{"compound": "Mo2SSe3", "system": "sheet, +0.8% biaxial strain in its plane", "method": "HSE06@PBE", "remark": "doubtful", "valence band maximum below the vacuum level [eV]": 5.76}
{"compound": "RbYS2", "space_group": "R-3m", "system": "+1% biaxial strain in the (11-20) plane", "observed": "unstrained RbYS2 (R-3m): volume = 26.95 Å³/atom (302 K, diffraction)", "method": "PBEsol", "volume [Å^3/atom]": 26.9}
{"compound": "alpha-Bi2Pd", "space_group": "C2/m", "system": "started as P-1", "method": "r2SCAN+D3(BJ)", "min. NN distance for Pd [Å]": 2.845}
{"compound": "CdZnS2", "space_group": "Ima2", "method": "r2SCAN", "formation energy per atom [eV/atom]": -0.86}
{"compound": "BaPbSn2F8", "system": "ultrathin sheet", "method": "PBE+D3(BJ)", "CBM depth below vacuum [eV]": 1.65}
{"compound": "ordered Ge0.25Si0.75", "space_group": "P3m1", "system": "uniaxial strain ε = +1.6% along [0001]", "method": "Tersoff (force field)", "min. optical phonon freq. at Γ (imag. as negative) [cm⁻¹]": 147.4}
{"compound": "ordered W0.75Mo0.25O3", "space_group": "I4mm", "system": "ε_biax = -3% in the (001) plane, all other strains zero", "method": "PBEsol", "remark": "doubtful", "electron effective mass [m0]": 0.23}
{"compound": "Li2NiO2", "space_group": "Immm", "method": "rev-vdW-DF2", "Debye temperature from elastic constants [K]": 578.1}
{"compound": "ordered Hg0.25Zn0.75S", "space_group": "P-4m2", "system": "(001) biaxial strain, ε = +1.2%", "method": "Stillinger-Weber (force field)", "volume [Å^3/atom]": 21.2}
{"compound": "PbSi", "space_group": "Pm-3m", "method": "PET-OMAD-S (machine-learned potential)", "volume [Å^3/atom]": 23.0}
{"compound": "YScAl2As4", "space_group": "R-3m", "method": "PBEsol", "formation energy per atom [eV/atom]": -0.79}
{"compound": "InAl2GaO6", "space_group": "R3", "method": "PBE+D3", "remark": "doubtful", "direction-averaged hole mass mh (harmonic mean) [m0]": 1.732}
{"compound": "SnPtS3Se", "space_group": "Ima2", "method": "HSEsol", "calculated Eg [eV]": 1.30}
{"compound": "TiGeSi2O8", "space_group": "Immm", "system": "(100) biaxial strain, ε = +2%", "method": "rSCAN", "volume [Å^3/atom]": 9.1}
{"compound": "Ba3Sr2V4O15", "space_group": "P-3m1", "method": "r2SCAN", "calculated band gap on the k-point mesh, which may exceed the true gap (0 if below 0.1 eV) [eV]": 1.54}
{"compound": "MnVAsP", "space_group": "P3m1", "system": "at 4.5 GPa", "method": "PBEsol", "(V − V0)/V0 [%]": -3.020}
{"compound": "Sc2AgCu", "space_group": "P4mm", "system": "lattice fixed to that of Ti2AgCu", "method": "revTPSS", "calculated Eg [eV]": 0.00}
{"compound": "HgMn2O4", "space_group": "Fddd", "method": "r2SCAN", "total magnetic moment per atom [Bohr magnetons per atom]": 0.00}
{"compound": "NbPtS2Se2", "space_group": "C2/m", "method": "rev-vdW-DF2", "density of states N(E) averaged over approximately EF ± 0.2 eV [states/eV per atom]": 0.593}
{"compound": "CuIn", "space_group": "P-3m1", "method": "r2SCAN", "remark": "doubtful", "mean magnitude of the group velocity on the Fermi surface [10⁵ m/s]": 9.901}
{"compound": "PbZnS2", "space_group": "P-6m2", "system": "at 1 gigapascals", "method": "rev-vdW-DF2", "a-axis lattice constant [Å]": 3.863, "lattice parameter c [Å]": 16.59, "theoretical density [g/cm3]": 5.213, "mean nearest-neighbour (NN) spacing [Å]": 2.458, "shortest bond length from Zn to its first coordination sphere [Å]": 2.235, "longest Zn–X distance (X = first-shell neighbor) [Å]": 2.235}
{"compound": "HfMo3N4", "space_group": "C2/m", "method": "PBEsol", "density of states N(E) averaged over approximately EF ± 0.2 eV [states/eV per atom]": 0.376}
{"compound": "MgCdZn2Te4", "space_group": "Cm", "method": "PBE", "a-axis lattice constant [Å]": 14.91, "unit-cell parameter b [Å]": 4.495, "lattice parameter c [Å]": 7.834, "theoretical density [g/cm3]": 4.994, "mean nearest-neighbour (NN) spacing [Å]": 2.718, "∠(a, c) of the conventional cell [degrees]": 99.83}
{"compound": "Co2IrNiAs2", "space_group": "P-62m", "system": "+2% biaxial strain in the (0001) plane, other dimensions held", "method": "PBE", "total magnetic moment per atom [Bohr magnetons per atom]": 0.18}
{"compound": "HfSiC2", "space_group": "P6_3mc", "method": "PET-OMAD-S (machine-learned potential)", "min. optical phonon freq. at Γ (imag. as negative) [cm⁻¹]": 44.52}
{"compound": "ZrSi2O6", "space_group": "C222", "system": "-2.4% biaxial strain in the (001) plane", "method": "PBEsol", "longest O–X distance (X = first-shell neighbor) [Å]": 1.622, "strain perpendicular to the (001) plane [%]": 3.042}
{"compound": "Na2TaNbO6", "space_group": "P4/mmm", "system": "applied [001]–[100] shear of +3.38%", "method": "PBE", "remark": "doubtful", "direction-averaged hole mass mh (harmonic mean) [m0]": 1.666}
{"compound": "Sr2InNbO6", "space_group": "Fm-3m", "method": "HSE06@PBE", "calculated Eg [eV]": 5.71}
{"compound": "quartz (silicon dioxide)", "space_group": "P3_221", "method": "revPBE", "ΔE relative to P213 [meV atom⁻¹]": 13.73}
{"compound": "La2CoZrO6", "space_group": "Fm-3m", "method": "PBE", "remark": "not the ground state; doubtful: the run may have ended in a false, metastable or unconverged electronic or spin state", "formation energy per atom [eV/atom]": -2.68}
{"compound": "AlBN2", "space_group": "P3m1", "system": "+2.4% uniaxial deformation along [0001], cell otherwise fixed", "method": "PBE0@PBE", "calculated Eg [eV]": 5.93}
{"compound": "AuAgCl2", "space_group": "R3m", "method": "HSE06@PBE", "calculated Eg^dir [eV]": 1.119}